DFT results

Crystal, Space group, Case, experiment, Theory, Result
monoclinic Hf4U2NaP7, C2/m, He interstitial, -, r²SCAN, binding energy of a single interstitial He atom -1.84 eV; partial atomic volume of a single added He atom 8.7 Å3; ΔM_tot of the cell on adding one He atom 0.22 Bohr magnetons
rhombohedral Zr9C3As4N3, R3m, -, -, r²SCAN, crystal density 6.92 g/cm³; energy relative to competing phases 175 meV atom⁻¹; cohesive energy 6.50 eV per atom; DOS(EF) 0.41 per eV per atom
Pd2CuGa, I4/mmm, (112) surface, -, r²SCAN, E_surf 1.39 J m⁻²
orthorhombic Hf6BaN8, Pmm2, -, -, r2SCAN+rVV10, E_f -1.86 eV per atom
trigonal Zn2BaAs2, P-3m1, -, -, r²SCAN, shear modulus G 35 GPa; Young's modulus of elasticity 87 GPa
monoclinic Cu10Li12Te11, C2, -, -, r2SCAN+rVV10, net spin moment 0.00 μB/atom
cubic BP, -, -, "density 2.97 g/cm³ (cubic); BP (F-43m): smallest direct gap 4.25 eV (film, photo- and electroreflectance)", HSE, calculated minimum direct band gap 4.35 eV; crystal density 3.00 g/cm³; energy relative to competing phases -303 meV atom⁻¹
monoclinic TiFe2Si, Cm, C interstitial, -, r²SCAN, binding energy of a single interstitial C atom -1.48 eV; partial atomic volume of a single added C atom 6.1 Å3; ΔM_tot of the cell on adding one C atom -0.70 Bohr magnetons
orthorhombic SnHgCu2Te4, Pnma, -, -, r2SCAN+rVV10, net spin moment 0.00 μB/atom
monoclinic CuRbGeS3, C2/c, -, -, r²SCAN, net spin moment 0.00 μB/atom
triclinic Sn2ZnSe5, P-1, -, -, r2SCAN+rVV10, volume 25.1 Å^3/atom
orthorhombic NiGe, Cmcm, "(010) facet, sites: 2", -, "RPA, on RPBE's structures", E_ads(H) from the RPA 0.45 eV; E_ads^RPA(CO) -0.23 eV; ΔE_H* − ΔE_CO* at the RPA level 0.68 eV